Calculated properties

GGA-PBE run on ordered Hf₀.₅Zr₀.₅SeTe, atomically thin sheet finished: electron work function = 4.8 eV
DFT-LDA run on cubic BH₄K [F4̄3m] finished: average volume per atom = 11 Å^3/atom; vs measured: BH4K (P42/nmc): volume 12.01 Å³/atom (diffraction)
HSE06@PBE run on SSb₂Te₂ [R3m], atomically thin sheet, 1-layer slab finished: computed minimum vertical band gap = 1.222 eV
GGA-PBEsol run on CrN₂Ti [P4/mmm] (remark: without LO-TO splitting) finished: maximum zone-center phonon frequency (no LO-TO splitting) = 548 cm^-1
GGA-PBEsol run on AuCuLa₂Se₄ [Pma2] finished: formation energy from the elements = -1.3 eV per atom
HSE06@PBE run on Mg2AsI [R3m], (11-20) surface, 4.4 Å film finished: valence band maximum below the vacuum level = 5.7 eV
rev-vdW-DF2 run on CSn [C2/m] finished: electronic density of states near the Fermi level (within about 0.4 eV) = 0.151 states/eV per atom
rev-vdW-DF2 run on MgO₂Sn [Pm], neutral magnesium antisite on the tin site (Mg_Sn) (site 1 of 3), periodic cell with 24 atoms finished: avg. 1NN radial relaxation around the defect (+ outward, − inward) = 0.016 Å, maximum atomic displacement in the host lattice = 0.321 Å
PET-OMAD-S (machine-learned potential) run on HfN₂W [P6̄m2] (remark: without LO-TO splitting) finished: maximum zone-center phonon frequency (no LO-TO splitting) = 587 cm^-1
PBE0 run on YGa3O6 [R3] (remark: doubtful: it includes the strain energy of another functional's geometry) finished: energy of mixing ΔE_mix (reference states: Y₂O₃ and Ga₂O₃, both in space group R3̄c) = 47.22 meV per atom
GGA-PBE run on Al₂NiRu [P4/mmm], (110) facet, 8.4-Å-thick slab finished: surface energy = 1.9 J/m2
GGA-PBE run on hexagonal-diamond Ge [P63/mmc], (11-20) surface, 10.0 Å film, hydrogen-capped finished: CBM depth below vacuum = 3.1 eV
GGA-PBEsol run on CGeSi₂ [P4̄m2], boron substituting for carbon (B_C), 1 out of 8 finished: substitution energy E_sub = -0.8 eV
GGA-PBEsol run on LaPd₂Sb₂ [P4/nmm], neutral antimony monovacancy (V_Sb) (4-fold site), 30-atom cell, chemical potentials of the pure elements finished: formation enthalpy = 1.4 eV
HSE06@PBE run on ordered GaSe₀.₅S₀.₅ [R3m], atomically thin sheet, 2L finished: computed minimum vertical band gap = 2.501 eV
GGA-PBEsol run on GeSiW, film with its surfaces parallel to the (110) planes, ca. 12 Å thick finished: electron work function = 4.4 eV